Calculations on SrTl2Te4 in Cccm, no. 66 with r2SCAN yield a volume of 37.3 Å³/atom.
With r2SCAN, we obtain for Ni2Ti2GeSi in Pmc2_1, no. 26 a volume of 13.3 Å³/atom.
With r2SCAN, we obtain for Pd3RuMn4 in I4/mmm, no. 139 a volume of 14.4 Å³/atom.
Calculations on NaBF4 in Pmn2_1, no. 31 with r2SCAN yield a volume of 11.8 Å³/atom. As measured, NaBF4 (Cmcm) has a volume of 12.11 Å³/atom (diffraction).
With r2SCAN, we obtain for Rb2SiF6 in Fm-3m, no. 225 a volume of 16.5 Å³/atom.
With r2SCAN+rVV10, we obtain for CsCuHg2Se3 in Ama2 a volume of 28.4 Å³/atom.
Calculations on IrPr3SrP3 in R-3m, no. 166 with PBEsol yield a volume of 27.3 Å³/atom.
Calculations on NaRa2IO6 in Fm-3m with r2SCAN yield a volume of 15.3 Å³/atom.
Calculations on BiRhTb in P6_3mc, no. 186 with r2SCAN yield a volume of 22.9 Å³/atom.
With r2SCAN+U, we obtain for Fe2CuF8 in C2/m, no. 12 a volume of 12.9 Å³/atom.
Calculations on SnNi2Li in F-43m, no. 216 with r2SCAN yield a volume of 12.9 Å³/atom. When SnNi2Li (Fm-3m) is measured, the volume is 13.25 Å³/atom (diffraction).
Calculations on Zn14Cu3Y2 in R-3m, no. 166 (nonmagnetic calculation) with r2SCAN yield a volume of 15.0 Å³/atom.
With PBE, we obtain for Ac2Cs3Br9 in P321, no. 150 a volume of 49.2 Å³/atom.
With r2SCAN+U, we obtain for VAsO4 in I4_1md, no. 109 a volume of 9.8 Å³/atom.
Calculations on InCu4Ho in F-43m, no. 216 with r2SCAN yield a volume of 15.2 Å³/atom.
Calculations on Na3OCl in R-3, no. 148 with r2SCAN yield a volume of 19.8 Å³/atom. In experiments on Na3OCl (Pm-3m), the volume is 18.18 Å³/atom (diffraction).
Calculations on WCuKS4 in I-4, no. 82 with r2SCAN yield a volume of 25.3 Å³/atom.
Calculations on La2BaSBr4 in I4/mcm, no. 140 with HSE06+D3 yield a volume of 27.6 Å³/atom.
With PBEsol, we obtain for ReAg2O4 in P3m1, no. 156 a volume of 18.4 Å³/atom.
Calculations on Pt2SmO4 in I4_1/a, no. 88 with PBE yield a volume of 12.8 Å³/atom.
With r2SCAN, we obtain for L1₁-ordered CuPt a volume of 13.6 Å³/atom.
With r2SCAN+U, we obtain for Al2Co3Na2O8F in P3m1, no. 156 (nonmagnetic calculation) a volume of 11.2 Å³/atom.
With r2SCAN, we obtain for SnSr2 in Fm-3m, no. 225 a volume of 42.8 Å³/atom. Measurements on SnSr2 (Pnma) find a volume of 37.95 Å³/atom (diffraction).
Calculations on V2GdFrO7 in R3m, no. 160 with r2SCAN yield a volume of 20.6 Å³/atom.
Calculations on Ti3Bi4O12 in I4/mmm, no. 139 with r2SCAN yield a volume of 12.5 Å³/atom. As measured, Ti3Bi4O12 (Fmmm) has a volume of 12.97 Å³/atom (diffraction).
Calculations on Ni2Nb4C in Fd-3m, no. 227 with r2SCAN+rVV10 yield a volume of 14.1 Å³/atom.
With PBE, we obtain for Tl2PtI6 in P21/c a volume of 40.1 Å³/atom.
With rev-vdW-DF2, we obtain for NHS2F6 in P1 a volume of 14.8 Å³/atom.
With PBEsol, we obtain for FeAsSe in Pmn2_1, no. 31 a volume of 15.5 Å³/atom.
With r2SCAN+rVV10, we obtain for anti-Ruddlesden-Popper Ba4Sb2O in I4/mmm a volume of 35.9 Å³/atom. Measurements on it find a volume of 33.55 Å³/atom (diffraction).
With r2SCANh, we obtain for La2O3 in R-3c a volume of 17.6 Å³/atom. As measured, La2O3 (Ia-3) has a volume of 18.62 Å³/atom (diffraction).
With HSE06, we obtain for Dy2SrO4 in Pnma, no. 62 a volume of 14.6 Å³/atom.